compound	space group	case	functional	result	experimental value
ceria (CeO₂)	-	temperature: 300	Boltzmann equation in PBEsol	directionally averaged lattice thermal conductivity κ_l at 300 K from the phonon BTE with PBEsol force constants 15.24 W/(m·K); phonon thermal conductivity κ_ph in the direction where it is lowest, from the Boltzmann equation with the PBEsol functional at 300 K 15.24 W/(m·K); ratio of highest to lowest directional lattice thermal conductivity at 300 K from the Boltzmann transport equation with PBEsol 1.00; mean frequency-normalised phonon broadening at 300 K from Boltzmann transport with the PBEsol functional 2.09 %; ratio of off-diagonal to total phonon thermal conductivity at 300 K in a PBEsol BTE calculation 3.12 %	thermal conductivity 14.1 W/(m K) (polycrystal, 95% dense, 295 K)
AgZn2GaTe4	I-42m	(102) surface	r²SCAN+rVV10	specific surface energy 0.43 J m⁻²	-
Ba₃Al₂HfO₈	P3̄m1	-	HSE06	computed minimum direct band gap 5.60 eV	-
NiInO₃	P6₃/mmc	-	r2SCAN	formation energy per atom -1.37 eV atom⁻¹	-
Zr₃O₄	I4̄m2	-	r2SCAN	theoretical density 6.55 g/cm³; cohesive energy E_c 7.02 eV atom⁻¹; density of states at the Fermi level 0.484 per eV per atom	-
VCrAlGe	F4̄3m	-	r²SCAN, quasi-harmonic to first order	mean linear thermal expansion coefficient at 300 K from r2SCAN 14.7 10⁻⁶/K; average linear thermal expansion coefficient from 300 to 1000 K calculated with r2SCAN 15.5 10⁻⁶/K; r2SCAN Grüneisen parameter γ at 300 K 1.73; thermal pressure coefficient αK_T at 300 K calculated with r²SCAN 4.53 MPa/K	-
Ga₂GeTe₂	R3m	temperature: 600, bands: hse06, carriers: electrons, doping: 19	strained cells' stresses (r²SCAN+rVV10)	P-wave modulus (AMSET input) 56 GPa	-
Mg₅ZrTa₂N₈	P1	-	r2SCAN	formation energy per atom -1.39 eV atom⁻¹	-
ZnAlON	I41md	(001) surface	r2SCAN	specific surface energy 1.07 J m⁻²	-
Li2Pb2O3	I213	-	HSE06	computed minimum direct band gap 2.24 eV; computed E_g (with SOC) 1.69 eV; theoretical density 6.89 g/cm³; signed distance to the hull of all other phases (positive above) 218 meV atom⁻¹	-
ReAl₂	P6₂22	-	r2SCAN	G 96 GPa; Young's modulus 247 GPa	-
YSbTe₄	P4/nmm	-	r²SCAN+rVV10	atomic volume 29.9 Å³ per atom	-
Mg₂GaSbN₄	Pc	-	r2SCAN	bulk elastic modulus 142 GPa	-
Ti₃V₅Al	Imm2	-	PBEsol	theoretical density 5.48 g/cm³; signed distance to the hull of all other phases (positive above) 112 meV atom⁻¹; density of states at the Fermi level 1.39 per eV per atom	-
TaMo	Pm3̄m	(111) surface	r2SCAN	specific surface energy 3.30 J m⁻²	-
Rb₂AlOHF₅	P2	-	r²SCAN+rVV10	net spin moment 0.00 μB/atom	-
Li₂ZnIn₄Se₄S₂	P3̄m1	-	r²SCAN with independent particles and HSE06's gap	polarization-dependent absorption edge shift 0.91 eV; high-frequency dielectric constant ε_∞ in the independent-particle approximation 6.62; maximum theoretical power conversion efficiency (PCE) of a solar absorber layer 500 nm thick 24.9 %; α(589 nm) 1.56 per μm	-
Zr₂Nb₃Co₄CuSn₅	I4̄m2	-	HSE06	computed band-gap energy 0.71 eV	-
Cu₂MgGeTe₄	I4̄2m	-	r2SCAN	formation energy per atom -0.34 eV atom⁻¹	-
stannite Cu2ZnSiTe4	I-42m	temperature: 300	r2SCAN	r2SCAN BTE lattice thermal conductivity along c at 300 K 7.32 W/(m·K)	-
Na₃Ag₄Fe₂Cr₃O₁₆	Cm	-	r²SCAN+U	computed minimum direct band gap 0.19 eV	-
RuOs₃Ge₄	R3	-	r²SCAN+rVV10	bulk elastic modulus 202 GPa	-
CaScB4	P6/mmm	-	r2SCAN	net spin moment 0.00 μB/atom	-
CoNi₈	I4/mmm	(211) surface	r2SCAN	specific surface energy 2.51 J m⁻²	-